Simulation summary

Task: estimate the LDA result for tetragonal HfZrN2 (space group P4/mmm).
Answer: electronic DOS in a window of about ±0.2 eV centered on the Fermi energy 0.308 states/eV per atom and Fermi velocity averaged over the Fermi surface 10.13 10⁵ m/s

As measured, InAs (F-43m) has a shear modulus of 28 GPa and a Young's modulus of 74 GPa.
Q: What does SevenNet-0 (machine-learned potential) give for wurtzite indium arsenide?
A: The Hill-averaged shear modulus G_H is 16.25 GPa, the aggregate Young's modulus Y (VRH) is 42.90 GPa, the second-order elastic constant C11 is 62.61 GPa, the second-order elastic constant C12 is 30.43 GPa, the second-order elastic constant C13 is 26.93 GPa and the second-order elastic constant C33 is 64.33 GPa.

As measured, La (Fm-3m) has a C11 of 34.5 GPa (fcc, single crystal, 298 K, metastable fcc phase) and a C12 of 20.4 GPa (fcc, single crystal, 298 K, metastable fcc phase). As measured, La (4-layer polytype, P63/mmc) has a Young's modulus of 36.6 GPa (CRC handbook value). As measured, La (α, dhcp, P63/mmc) has a shear modulus of 14.3 GPa.
Q: What does r2SCAN give for fcc La (space group Fm-3m)?
A: The electronic DOS in a window of about ±0.2 eV centered on the Fermi energy is 1.808 states/eV per atom, the Fermi velocity averaged over the Fermi surface is 4.152 10⁵ m/s, the Hill-averaged shear modulus G_H is 10.34 GPa, the aggregate Young's modulus Y (VRH) is 26.91 GPa, the second-order elastic constant C11 is 30.85 GPa and the second-order elastic constant C12 is 18.36 GPa.

Q: What does PBE give for orthorhombic Ga2SiO5 (space group Pnma) (-3% biaxial strain in the (010) plane, other dimensions held)?
A: The nearest-neighbor distance averaged over all atoms is 1.706 Å, the shortest Ga–X distance (X in the first shell) is 1.791 Å and the distance from gallium to the furthest atom in its first coordination sphere is 1.999 Å.

Q: What does PBEsol give for Ti2SnGeO8 (space group Cmm2) (on the lattice of Hf2SnGeO8)?
A: The lowest optical-branch frequency at the BZ center (negative for an imaginary mode) is -139.6 cm^-1, the mean high-frequency relative permittivity is 6.511 and the n_∞ (orientational average) is 2.552.

In experiments on ZnTe (F-43m), the volume is 28.08 Å³/atom (diffraction).
Task: estimate the PET-OMAD-S (machine-learned potential) result for ZnTe (space group P6222).
Answer: volume 25.2 Å³ per atom

Q: What does mBJ give for Ga2PAs (space group Pmn21) (-1% biaxial strain in the (001) plane)?
A: The hole effective mass (harmonic mean over directions) is 0.253 m0.

Task: estimate the PBEsol result for MnP-type chromium phosphide (space group Pnma).
Answer: distance from phosphorus to the furthest atom in its first coordination sphere 2.553 Å

Task: estimate the AM05 result for tetragonal Ti2Pt2SiGe (space group P-4m2) (-3.6% uniaxial strain along [100]).
Answer: lowest optical-branch frequency at the BZ center (negative for an imaginary mode) 112.1 cm^-1

Task: estimate the PBE result for monoclinic GeSi2N4 (space group Cc).
Answer: shortest Ge–X distance (X in the first shell) 1.834 Å and distance from germanium to the furthest atom in its first coordination sphere 1.862 Å

Q: What does r2SCAN give for tetragonal Ga2AlN3 (space group I-4m2)?
A: The hole effective mass (harmonic mean over directions) is 0.516 m0, the Hill-averaged shear modulus G_H is 118.3 GPa, the aggregate Young's modulus Y (VRH) is 296.8 GPa, the second-order elastic constant C11 is 397.3 GPa and the second-order elastic constant C12 is 52.69 GPa.

Q: What does PBE+D3 give for rhombohedral HgSnCO (space group R3m) (+5.4% shear strain between [1-100] and [0001])?
A: The lowest optical-branch frequency at the BZ center (negative for an imaginary mode) is 34.02 cm^-1.

Task: estimate the PBEsol result for tetragonal Pb2ZrSnO6 (space group P4mm).
Answer: ΔE_f -2.01 eV atom⁻¹

Q: What does r2SCAN give for tetragonal Hf2V2GeSi (space group P4mm)?
A: The electronic DOS in a window of about ±0.2 eV centered on the Fermi energy is 0.392 states/eV per atom.

Experiment gives unstrained S (Fddd) a volume of 25.76 Å³/atom (298 K, diffraction).
Task: estimate the vdW-DF-C09 result for cubic sulfur (space group Pm-3m) (+1.5% uniaxial strain along [111]) (remark: doubtful: the k-mesh, or the interpolation on it, may be too coarse).
Answer: volume 16.9 Å³ per atom

Q: What does HSE06 give for HgZnSe2 (space group P3m1)?
A: The calculated min. direct gap is 0.365 eV.

Q: What does MACE-MPA-0 (machine-learned potential) give for tetragonal PdPt3Si4 (space group I4mm)?
A: The second-order elastic constant C44 is 71.46 GPa, the ν_VRH is 0.333, the polycrystalline longitudinal elastic wave velocity v_l is 4.861 km/s, the v_t (polycrystal) is 2.432 km/s and the Debye temperature from elastic wave velocities is 334.3 K.

Q: What does SevenNet-l3i5 (machine-learned potential) give for tetragonal Li2SbNbO6 (space group P4/m)?
A: The Hill-averaged shear modulus G_H is 89.77 GPa, the aggregate Young's modulus Y (VRH) is 221.5 GPa, the second-order elastic constant C11 is 220.8 GPa, the second-order elastic constant C12 is 112.9 GPa, the second-order elastic constant C13 is 47.10 GPa and the second-order elastic constant C33 is 407.8 GPa.

Task: estimate the PBE result for monoclinic RbAgAu6S4 (space group Cm) (+2% uniaxial strain along [010]).
Answer: calculated bandgap energy 0.81 eV

Q: What does B3LYP give for MgBi2TiO6 (space group R-3) (+3% biaxial strain in the (0001) plane, other dimensions held)?
A: The calculated min. direct gap is 4.292 eV.

In experiments on AuZn3 (Pm-3n), the formation enthalpy is -93.8 kJ/mol (298 K).
Task: estimate the PET-OMat-S (machine-learned potential) result for rhombohedral AuZn3 (space group R-3m).
Answer: ΔE_f -0.05 eV atom⁻¹

Q: What does PBEsol give for monoclinic ZrTi2PdSi4 (space group Pm) (+1.5% uniaxial strain along [010])?
A: The distance from titanium to the furthest atom in its first coordination sphere is 2.779 Å and the mean lateral strain ε_lat is -0.617 %.

Q: What does PBE give for orthorhombic Zr3Ta3Ga4 (space group Amm2) (+0.8% biaxial strain in the (001) plane)?
A: The volume is 18.4 Å³ per atom.

Q: What does PBE+D3(BJ) give for trigonal CIPSe (space group P-31c) (-0.75% biaxial strain in the (0001) plane)?
A: The volume is 22.5 Å³ per atom.